DFT results

- Ca3 O1 Si1 [Imma], +2% strain applied along the [100] axis: MS-B86bl E_strain 3.076 meV per atom, uniaxial stress (tension positive) 2.288 GPa
- Ge1 Hg1 Sr2 [Fm-3m]: r²SCAN cell length a 7.811 Å, theoretical density 6.251 g cm⁻³, mean nearest-neighbor separation 3.382 Å
- Nb6CuAsP [P-6], -1.2% biaxial strain in the (0001) plane: HSE06 density of electronic states g(E) within roughly 0.2 eV on either side of the Fermi level 0.696 states/eV per atom, E_strain 2.794 meV per atom, direction-averaged in-plane stress σ_ip (positive for tension) -2.520 GPa
- CuPdTi2 [Pm]: MACE-MPA-0 (machine-learned potential) lowest zone-center optical phonon frequency (negative if imaginary) 81.64 cm⁻¹
- Al10 Co2 Nb1 Ta1 Ti2 [I4/mmm]: r²SCAN theoretical density 5.265 g cm⁻³, mean nearest-neighbor separation 2.665 Å, cell length a 5.334 Å, c lattice constant 16.79 Å, ⟨d_NN⟩ (Co site, 12-fold coordination) 2.722 Å
- Cs2FeSe2O6 [R-3m]: MACE-MPA-0 (machine-learned potential) Hill shear modulus 11.02 GPa, VRH Young's modulus 29.58 GPa, second-order elastic constant C11 80.35 GPa, second-order elastic constant C12 59.53 GPa, second-order elastic constant C13 17.27 GPa, second-order elastic constant C33 21.66 GPa
- Ge1 O4 Sn1 [I-4]: MACE-MPA-0 (machine-learned potential) Hill shear modulus 15.33 GPa, VRH Young's modulus 38.31 GPa, second-order elastic constant C11 54.86 GPa, second-order elastic constant C12 -1.26 GPa, second-order elastic constant C13 20.94 GPa, second-order elastic constant C33 39.05 GPa
- ZnGaSnAs3 [Imm2]: r²SCAN average volume per atom 24.5 A^3/atom
- LaZnGe [P63/mmc], on the lattice of CaZnGe: HSE06 density of electronic states g(E) within roughly 0.2 eV on either side of the Fermi level 0.684 states/eV per atom, Hill shear modulus 58.52 GPa, VRH Young's modulus 144.2 GPa, second-order elastic constant C11 191.3 GPa, second-order elastic constant C12 37.56 GPa, second-order elastic constant C13 68.29 GPa
- Al4 As4 Bi3 In3 [R3m]: r²SCAN average volume per atom 29.1 A^3/atom
- C40 NbSi2 [P6_222]: r²SCAN density of electronic states g(E) within roughly 0.2 eV on either side of the Fermi level 0.352 states/eV per atom, Hill shear modulus 152.0 GPa, VRH Young's modulus 357.5 GPa, E − E(P6422) 0.00 meV per atom, Voigt-Reuss-Hill Poisson ratio ν_VRH 0.176, speed of sound (longitudinal, polycrystalline) 8.259 km s⁻¹ [experimental value: shear modulus = 153.2 GPa (single crystal, resonant ultrasound spectroscopy), Young's modulus = 362.8 GPa (single crystal, resonant ultrasound spectroscopy), Poisson's ratio = 0.18 (single crystal, isotropic average of resonant ultrasound elastic constants)]
- Co3 Ga2 Ni1 [P-3m1]: PET-OMat-S (machine-learned potential) (remark: without LO-TO splitting) ω_max(Γ) 259 cm⁻¹
- In6WO12 [R-3], +3.6% shear strain between [1-100] and [0001]: GGA-PBEsol conduction-band effective mass 0.24 m0
- C8H6Te2 [P2_1/c]: PBE0 theoretical minimum direct band gap 3.375 eV
- Mg1 N1 Zr3 [Pm-3m]: HSE06 theoretical band gap E_g 0.00 eV
- Al1 Co3 Ge2 Hf2 W1 [Pm]: GGA-PBEsol ⟨d_NN⟩ (Hf site, 15-fold coordination) 2.929 Å